{"formula": "Ta3Mn", "sg": "P4/mmm", "xc": "r2SCAN+rVV10", "electronic DOS in a window of about ±0.2 eV centered on the Fermi energy [states/eV per atom]": 0.592, "average band velocity magnitude at EF [10⁵ m/s]": 6.004}
{"formula": "Co2C (dicobalt carbide)", "sg": "Pnnm", "case": "+1.2% uniaxial strain parallel to [100]", "xc": "r2SCAN+rVV10", "mean atomic volume [A^3/atom]": 8.8, "measured": "unstrained Co2C (Pnnm): volume = 9.38 Å³/atom (diffraction)"}
{"formula": "hexagonal barium bromide", "sg": "P-62m", "case": "-1.5% uniaxial strain parallel to [1-100]", "xc": "DFT-HSE06", "calculated lowest direct bandgap [eV]": 5.016}
{"formula": "ScRhIr2", "sg": "P4/mmm", "xc": "SevenNet-0 (machine-learned potential)", "bulk modulus [GPa]": 198}